formula & symmetry & case & experiment & theory & remark & result \\
\hline
GaSb3Se3Te3 & Pm, monoclinic & using the InSb3Se3Te3 cell parameters & - & rVV10 & doubtful: the gap is so narrow that the bands may be crossed or inverted & calculated lowest direct bandgap 0.592 eV \\
Ga4C3 & R-3m & +1.6% biaxial strain in the (0001) plane, other dimensions held & - & HISS & - & calculated lowest direct bandgap 2.629 eV; E(ε) − E(0) 9.047 meV/atom; direction-averaged in-plane stress σ_ip (positive for tension) 7.222 GPa \\
Al2WO6 & P-31m & - & - & HSE06 & - & calculated lowest direct bandgap 4.272 eV \\
CuPN2 & I-42d, tetragonal & - & - & HSE06 & - & calculated lowest direct bandgap 3.659 eV \\
orthorhombic LaYO3 & Pnma & - & - & evGW0@r2SCAN & - & calculated lowest direct bandgap 8.098 eV \\
Tl2HSeBr & P21/m, monoclinic & -1.2% isotropic strain within the (001) plane & - & r2SCAN+rVV10 & - & calculated lowest direct bandgap 1.865 eV \\
CaRuCdH6 & Cm & on the lattice of BaRuCdH6 & - & r2SCAN & - & calculated lowest direct bandgap 1.794 eV \\
Ba2NF & R-3m & - & - & BEEF-vdW & - & calculated lowest direct bandgap 1.219 eV \\
SrMgSSe & R3m & - & - & LC-ωPBE & - & calculated lowest direct bandgap 8.628 eV \\
NaGaGeO4 & I-4, tetragonal & - & - & DD-RSH-CAM & - & calculated lowest direct bandgap 7.873 eV \\
MoSnS4 & I-4, tetragonal & - & - & B1WC & doubtful & calculated lowest direct bandgap 0.706 eV \\
Ag2CdTiS2Te2 & Fmm2, orthorhombic & - & - & r2SCAN & - & calculated lowest direct bandgap 0.679 eV \\
MgCdSSe & P3m1, trigonal & at a pressure of 6 GPa & - & TASK & - & calculated lowest direct bandgap 3.606 eV \\
strontium orthosilicate (Sr2SiO4) & I4/mmm, tetragonal & using the Ca2SiO4 cell parameters & - & HSE06 & - & calculated lowest direct bandgap 6.125 eV \\
AgAuS & P21/m, monoclinic & +2% isotropic strain within the (100) plane & - & r2SCAN+rVV10 & - & calculated lowest direct bandgap 0.333 eV \\
Li5PS & P4/mmm, tetragonal & +0.8% [001] uniaxial strain & - & HSE06 & - & calculated lowest direct bandgap 2.892 eV \\
Na3NbS2Se2 & Fmm2, orthorhombic & - & - & HSE06 & - & calculated lowest direct bandgap 2.329 eV \\
SnPtS4 & P-3m1 & +1.5% uniaxial strain along [1-100] & - & SCAN0 & - & calculated lowest direct bandgap 3.019 eV \\
NaAlHfO4 & I-4, tetragonal & - & - & r2SCAN & - & calculated lowest direct bandgap 4.769 eV \\
Zn3MoN4 & Pmn21, orthorhombic & -3% isotropic strain within the (001) plane & - & r2SCAN & - & calculated lowest direct bandgap 2.697 eV \\
Na2LiInBr2Cl4 & P1, triclinic & -0.8% [100] uniaxial strain & - & HSE06 & - & calculated lowest direct bandgap 4.674 eV \\
BeAg2GeS4 & I-42m & - & - & r2SCAN & - & calculated lowest direct bandgap 1.131 eV \\
Ba2CaS3 & Immm, orthorhombic & - & - & DD-r2SCANH & - & calculated lowest direct bandgap 3.757 eV \\
YAl2GaN4 & Pmm2, orthorhombic & - & - & mTASK & - & calculated lowest direct bandgap 3.979 eV \\
In5Sb3Se3 & Pmm2 & - & - & HSE06 & - & calculated lowest direct bandgap 0.565 eV \\
MgZn2O3 & P3m1, trigonal & +1% isotropic strain within the (0001) plane & MgZn2O3 (alloy, P63mc): band gap 3.99 eV (film, optical transmission) & optB88-vdW & - & calculated lowest direct bandgap 1.439 eV \\
Ba2CaF6 & Immm, orthorhombic & - & - & HSE06 & - & calculated lowest direct bandgap 8.716 eV \\
AlNH2 & Cm, monoclinic & using the GaNH2 cell parameters & - & HSE06+D3(BJ) & - & calculated lowest direct bandgap 5.659 eV \\
yttrium sesquisulfide (Y2S3) & P-3m1, trigonal & - & Y2S3 (monoclinic, P21/m): band gap 2.58 eV & PBEsol & - & calculated lowest direct bandgap 1.925 eV \\
LiNO2 & Imm2, orthorhombic & - & - & PBEsol & - & calculated lowest direct bandgap 2.223 eV \\
Cs2AgAuTiS4 & C222, orthorhombic & at a pressure of 2 GPa & - & r2SCAN+SOC & - & calculated lowest direct bandgap 1.994 eV \\
Hg2ZnSeTe2 & Imm2, orthorhombic & at a pressure of 6 GPa & - & r2SCAN & - & calculated lowest direct bandgap 0.176 eV \\